When YScGa2O6 in P2_1/c, monoclinic is calculated with PBE, the hole eff. mass (directional harmonic avg.) is 1.178 m_0.
We ran SevenNet-l3i5 (machine-learned potential) on MoCo2Al in Fm-3m, cubic (ε = +3% along [001], all other strain components zero) and found that its total energy per atom referenced to zero strain is 6.049 meV atom⁻¹ and its σ (uniaxial, tension positive) is 4.951 GPa.
When HgMnTe2 in Cm, monoclinic is calculated with PBEsol, the E_f is -0.03 eV atom⁻¹.
When Fe3CoTe4 in P-4m2, tetragonal ((001) plane strained biaxially by +3%) is calculated with rev-vdW-DF2, the cell volume per atom is 22.0 A^3/atom.
When ScB7N8 in Cm, monoclinic (+1% [010] uniaxial strain) is calculated with PBE+D3(BJ) (remark: doubtful), the hole eff. mass (directional harmonic avg.) is 1.754 m_0.
Experiment gives ZrN (Fm-3m) a volume of 11.99 Å³/atom (diffraction). We ran PBEsol on rock-salt ZrN in Fm-3m and found that its cell volume per atom is 11.7 A^3/atom.
We ran PBEsol on Ti2Nb2MoN5 in Cm, monoclinic ((001) plane strained biaxially by +1.2%) and found that its a-axis lattice constant is 10.33 Å, its unit-cell edge length b is 3.028 Å, its c-axis length is 7.416 Å, its mass density is 7.400 g/cm^3, its ⟨dNN⟩ is 2.112 Å and its distance from titanium to the closest atom in its first coordination shell is 2.069 Å.
When BaHg2Si2Se7 in Pc, monoclinic ((001) plane strained biaxially by +3%) is calculated with PBEsol, the electron effective mass is 0.33 m_0.
We ran PBEsol on ScTaAg2Ga2 in Pmc2_1, orthorhombic and found that its DOS within ~0.4 eV of EF is 0.404 states/eV per atom.
When Ag2PbO2 in C2/c, monoclinic is calculated with revPBE, the calculated electronic band gap is 1.47 eV.
We ran PBEsol on In2GaP3 in P3m1, trigonal and found that its electron effective mass is 0.07 m_0.
As measured, SrTiO3 (cubic perovskite, Pm-3m) has a highest zone-centre phonon of 544 cm⁻¹ (single crystal, 300 K, infrared ellipsometry). When SrTiO3 in P4mm, tetragonal is calculated with PBEsol (remark: without LO-TO splitting), the maximum zone-center phonon frequency (no LO-TO splitting) is 544 cm⁻¹.
We ran PBEsol on Hf3TiAl2C2 in P3m1, trigonal ((10-10) plane strained biaxially by -0.75%) and found that its DOS within ~0.2 eV of EF is 0.318 states/eV per atom, its total energy per atom referenced to zero strain is 1.937 meV atom⁻¹ and its average of the two in-plane principal stresses (tension taken as positive) is -2.492 GPa.
We ran MACE-MPA-0 (machine-learned potential) on Sr2HfSnO6 in I4/m, tetragonal and found that its wavenumber of the lowest-lying optical phonon at the Brillouin zone centre (negative if imaginary) is -75.16 cm⁻¹.
In the lab, GeO2 (rutile, P42/mnm) shows a band gap of 4.68 eV. When GeO2 in C222_1, orthorhombic is calculated with HSE06@PBE, the calculated minimum vertical band gap is 5.380 eV.
We ran revPBE on Ru2PtNiAl4 in P4/mmm, tetragonal (constrained to the Co2PtNiAl4 lattice) and found that its DOS within ~0.2 eV of EF is 0.426 states/eV per atom.
We ran PBE+U on Ba7FePt2O12 in R32, rhombohedral and found that its a-axis lattice constant is 10.28 Å and its c-axis length is 12.20 Å.
When orthorhombic GeS in Pnma (+1% biaxial strain in the (100) plane) is calculated with rev-vdW-DF2, the maximum first-shell S–neighbour separation r_max is 2.465 Å and the out-of-plane strain ε⊥ for the (100) orientation is -0.502 %.
When GaAs (F-43m) is measured, the band gap is 1.42 eV (cubic, direct). When ZB GaAs is calculated with HSE06, the calculated electronic band gap is 1.62 eV.
When GeSi2 in C2/m (+3% uniaxial strain along [100]) is calculated with PBE (remark: doubtful: the gap is so narrow that the bands may be inverted), the electron effective mass is 0.19 m_0.
When HfTi2N3 in P-3m1, trigonal is calculated with PBEsol (remark: doubtful: it includes the strain energy of another functional's geometry), the E_f is -1.93 eV atom⁻¹.
When WSeTe in P-3m1, trigonal (P-3m1 ordering, 25% unlike pairs) is calculated with revTPSS (remark: doubtful: the gap is so narrow that the bands may be crossed or inverted), the calculated electronic band gap is 0.03 eV.
When PbZnSe2 in R3m, rhombohedral (at 3 GPa) is calculated with PBEsol, the a-axis lattice constant is 3.962 Å, the c-axis length is 23.96 Å, the mass density is 6.585 g/cm^3, the ⟨dNN⟩ is 2.514 Å, the distance from lead to the closest atom in its first coordination shell is 2.786 Å and the maximum first-shell Pb–neighbour separation r_max is 2.786 Å.
When Co2ZrSi2 in I4/mmm, tetragonal ((001) plane strained biaxially by +2%) is calculated with r2SCAN, the DOS within ~0.2 eV of EF is 0.527 states/eV per atom.